formula	symmetry	case	theory	remark	result	observed
TiRuNiGa	P4mm	(110) surface, 6.5 Å film	GGA-PBE	-	calculated energy gap 0.0 eV	-
rhombohedral K$_{4}$P$_{2}$Zn	#166	-	GGA-PBEsol	-	cell length a 5.577 angstrom; lattice parameter c 25.91 angstrom	a = 5.664 Å (single crystal, single-crystal X-ray diffraction)
trigonal PtS$_{2}$	#164	nanosheet, 4 layers	PBE+D3(BJ)	-	ionisation energy 5.3 eV	-
beta-GaS	P63/mmc	sheet, 2 layers	GLLB-SC	-	electron band mass 0.55 m0	-
TaSnSe4	P-3m1	As substituting for Se (next to 3 Ta), 25% As	PBE+D3(BJ)	-	cell length a 3.657 angstrom; lattice parameter c 11.80 angstrom; average distance from the impurity site to the 3 nearest atoms 2.603 angstrom; lattice volume change on a per-atom basis -2.300 %	-
hexagonal B$_{2}$Hf	-	-	GGA-PBEsol	-	electronic DOS in a window of about ±0.4 eV centered on the Fermi energy 0.089 states/eV per atom	-
orthorhombic CuKS$_{2}$	#63	(100) surface plane, 13.5 Å film	GGA-PBEsol	-	CBM depth below vacuum 4.4 eV	-
PbSe	-	nanosheet	GGA-PBEsol	-	cell length a 4.326 angstrom; unit-cell parameter b 4.326 angstrom; average nearest-neighbor distance 2.796 angstrom; vertical distance between the top and bottom atoms 2.853 angstrom; mean separation ⟨d⟩ between lead and its 5 closest neighbors 3.007 angstrom	-
hexagonal ReRu$_{3}$	#194	(0001) surface plane, 8.6 Å film	GGA-PBE	-	electronic DOS in a window of about ±0.2 eV centered on the Fermi energy 1.194 states/eV per atom	-
rhombohedral Al$_{2}$MgS$_{2}$Se$_{2}$	#166	$\mathrm{Cu_{Mg}}$ defect, under -2.4% of biaxial strain in the (0001) plane (on the ordered crystal's own axes), 1 in 4	PBE+D3(BJ)	-	cell length a 3.694 angstrom; lattice parameter c 37.65 angstrom; average distance from the impurity site to the 6 nearest atoms 2.461 angstrom; lattice volume change on a per-atom basis -0.422 %	-
orthorhombic NbO$_{4}$V	#51	-	GGA-PBE	-	cell length a 6.152 angstrom; unit-cell parameter b 3.972 angstrom; lattice parameter c 8.799 angstrom	-
hexagonal HfN$_{2}$Nb	#187	-	PET-OMat-S (machine-learned potential)	without LO-TO splitting	highest Γ-point phonon frequency 635 cm^-1	-
orthorhombic GeO$_{4}$Zr	#65	-	HSE06@PBE	-	calculated energy gap 3.2 eV	-
Bi$_{3}$SbTe$_{6}$	-	nanosheet	PBE0@PBE	-	CBM depth below vacuum 4.0 eV	-
fluorite-type CoSi$_{2}$	-	(111) surface plane, 18.4 Å film	RPBE	-	workfunction 5.0 eV	CoSi2 (Fm-3m): work function = 4.55 eV (polycrystal)
hexagonal CuTa	#187	-	PET-MAD-S 1.6 (machine-learned potential)	-	average volume per atom 15 Å3/atom	-
tetragonal CaMo$_{2}$O$_{8}$Pb	#82	$\mathrm{Cu_{i}}^{0}$ defect, 24-atom cell, from the pure elements	RPBE	doubtful: it includes the strain energy of another functional's geometry	energy of formation 3.5 eV	-
Cd2SSe	P4/mmm	-	GGA-PBEsol	-	E$_{f}$ -0.5 eV/atom	-
trigonal Ge$_{2}$SbScTe$_{5}$	#156	-	DFT-LDA	-	E$_{f}$ -0.4 eV/atom	-
rhombohedral Bi2Se3	R-3m	sheet, 3 layers	PBE+D4	-	CBM depth below vacuum 5.1 eV	-
monoclinic GeO$_{8}$Sn$_{2}$Zn$_{2}$	#12	-	GGA-PBEsol	-	average volume per atom 13 Å3/atom	-
W2SSe2Te	P3m1	neutral Te vacancy, 24-atom cell	r2SCAN+D3(BJ)	-	average nearest-neighbor outward relaxation at the defect site -0.123 angstrom; maximum displacement of a host atom from its unrelaxed position 0.155 angstrom	-
InAlGa2O6	R3	-	SevenNet-l3i5 (machine-learned potential)	-	VRH shear modulus G 81.29 GPa; modulus of elasticity (Hill average) 213.0 GPa; elastic stiffness c11 332.6 GPa; elastic stiffness c12 153.7 GPa; elastic stiffness c13 107.3 GPa; elastic stiffness c33 294.1 GPa	-
GaSe	-	nanosheet	HSEsol	-	calculated largest energy gap near the Fermi level 2.616 eV; calculated E$_{gap}$ (HOMO-LUMO) 2.616 eV	-
Sr2TiO4	Immm	neutral Sr vacancy, under -0.75% of biaxial strain in the (100) plane, 35-atom cell, from the pure elements	GGA-PBEsol	-	energy of formation 8.4 eV	-
rhombohedral ordered Hg$_{0.5}$Zn$_{0.5}$Te	#160	-	r2SCANh	-	calculated largest energy gap near the Fermi level 1.028 eV; calculated E$_{gap}$ (HOMO-LUMO) 1.028 eV	-
rhombohedral COTi$_{2}$	#166	(10$\bar{1}$0) surface plane, 3.5 Å film	GGA-PBEsol	-	electronic DOS in a window of about ±0.2 eV centered on the Fermi energy 0.641 states/eV per atom	-
RuCo2	C2/m	(100) surface, 9.0 Å film	r²SCAN	doubtful: it includes the strain energy of another functional's geometry	surface formation energy 2.6 J/m2	-
mixed-valence perovskite AuBr$_{3}$Cs	-	(100) surface plane, 15.9 Å film	HSE06@PBE	-	ionisation energy 6.7 eV	-
monoclinic Cd$_{3}$Se$_{2}$Te$_{2}$Zn	#8	(010) surface plane, 6.6 Å film	PET-OMat-S (machine-learned potential)	-	surface formation energy 0.2 J/m2	-
rhombohedral ordered Cs$_{0.5}$Rb$_{0.5}$F	#166	(11$\bar{2}$0) surface plane, 6.3 Å film	HSE06@PBE	-	ionisation energy 6.7 eV	-
wurtzite CdSe	P63mc	(11-20) surface, 10.8 Å film	GGA-PBEsol	-	CBM depth below vacuum 4.4 eV	CdSe (hexagonal, P63mc): electron affinity = 4.95 eV